Formula; Space group; System; Method; Remark; Result; measured
Ga3AlAs3Sb; Amm2; -; DFT-PBEsol; -; "shear modulus (Hill average) 38.35 GPa; Young's modulus (Hill average) 96.03 GPa; Poisson's ratio (Hill average) 0.252; Vickers hardness (empirical estimate) 5.791 GPa; longitudinal speed of sound in a polycrystal 4.804 km/s"; -
BaO (barium monoxide); P4_2/mnm; -; WC; doubtful: it includes the strain energy of another functional's geometry; energy relative to the rocksalt structure 73.90 meV/atom; -
ordered Cs0.4Li0.6H; C2/m; -; DFT-PBEsol; -; "lowest optical phonon at the zone centre (negative if imaginary) 45.73 cm⁻¹; mean electronic relative permittivity 3.652; long-wavelength refractive index (mean over directions) 1.911"; -
PdAl2; Fm-3m; -; optB88-vdW; -; "density of states within about 0.2 eV of the Fermi level 0.395 states/eV per atom; mean Fermi velocity 10.55 10⁵ m/s"; -
Zr2PdNiZn2In2; P-4m2; -; DFT (LDA); -; density of states within about 0.2 eV of the Fermi level 0.372 states/eV per atom; -
Cd3PbSn2Se4Te2; C2; -; DFT-r2SCAN; -; "density 6.866 g/cm³; mean distance to the nearest neighbour 2.881 Å; lattice constant a 7.461 Å; lattice constant b 12.63 Å; lattice constant c 7.444 Å; β of the conventional cell 111.1 °"; -
In3GaP3As; Cm; -1.2% biaxial strain in the (001) plane; PET-MAD-S 1.6 (machine-learned potential); -; lowest optical phonon at the zone centre (negative if imaginary) 50.64 cm⁻¹; -
wurtzite indium(III) phosphide; P6_3mc; -2.4% strain along [11-20], no Poisson relaxation; GFN1-xTB (tight binding); -; "energy relative to the unstrained cell 5.221 meV/atom; uniaxial stress, positive in tension -2.626 GPa"; -
PbS (lead(II) sulfide); P2_1/m; under an applied pressure of 3 GPa; PET-OMAD-S (machine-learned potential); -; lowest optical phonon at the zone centre (negative if imaginary) 31.07 cm⁻¹; -
scheelite-type LuVO4; I41/a; at 5 GPa; rev-vdW-DF2; -; volume 11 Å³ per atom; LuVO4 (I41/amd) at ambient pressure: volume 12.80 Å³/atom (298 K, diffraction)
Hg2SiTe4; I-42m; -; rev-vdW-DF2; doubtful: it includes the strain energy of another functional's geometry; formation energy 0.0 eV per atom; -
CdAs2O6; P-31m; -; DFT-r2SCAN; -; bulk modulus 154 GPa; -
BaGa3Si; I4mm; -; DFT-r2SCAN; -; "density of states within about 0.2 eV of the Fermi level 0.184 states/eV per atom; Drude plasma energy (mean over directions) 4.676 eV; Drude plasma energy (in the basal plane) 5.546 eV; Drude plasma energy (along c) 2.018 eV; resistivity times mean free path, ρλ (mean over directions) 24.73 10⁻¹⁶ Ω m²; resistivity times mean free path, ρλ (in the basal plane) 17.98 10⁻¹⁶ Ω m²"; -
BaSnF6 (barium hexafluorostannate); Fm-3m; +1.6% equibiaxial strain in (001), other strain components zero; DFT-HSE06; -; calculated band gap 8.0 eV; -
W3V; P4/mmm; -; PET-OMAD-S (machine-learned potential); -; formation energy -0.1 eV per atom; -
ordered In0.5Ga0.5AsO4; P-1; -; MACE-MPA-0 (machine-learned potential); -; bulk modulus 172 GPa; -
BeCdHgTe3; Cm; -; DFT-PBEsol; -; mean electron effective mass 0.08 electron masses; -
Y2CuNi; P4/mmm; -; DFT-r2SCAN; -; resistivity times mean free path, ρλ (along c) 9.515 10⁻¹⁶ Ω m²; -
YSF; P63mc; -; DFT-r2SCAN; -; formation energy -3.3 eV per atom; -
MgSnCl6; R-3; -; DFT-PBEsol; without LO-TO splitting; highest zone-center phonon frequency 300 cm⁻¹; -
LuRh2PtB; P4/mmm; -; PET-OMat-S (machine-learned potential); -; "elastic constant C44 50.59 GPa; Poisson's ratio (Hill average) 0.327; longitudinal speed of sound in a polycrystal 4.701 km/s; transverse speed of sound in a polycrystal 2.384 km/s; elastic Debye temperature 324.0 K"; -
delta-Pd2Al3; -; under biaxial strain of +1% in the (11-20) plane; DFT-PBEsol; -; volume 16 Å³ per atom; -
zincblende boron nitride; -; under biaxial strain of -1% in the (111) plane; DFT-PBEsol; without LO-TO splitting; highest zone-center phonon frequency 1082 cm⁻¹; unstrained BN (zinc blende, F-43m): highest zone-centre phonon 1055 cm⁻¹ (UV Raman)
SrGeNb2O8; C2/m; -; DFT-PBEsol; -; lowest optical phonon at the zone centre (negative if imaginary) 62.83 cm⁻¹; -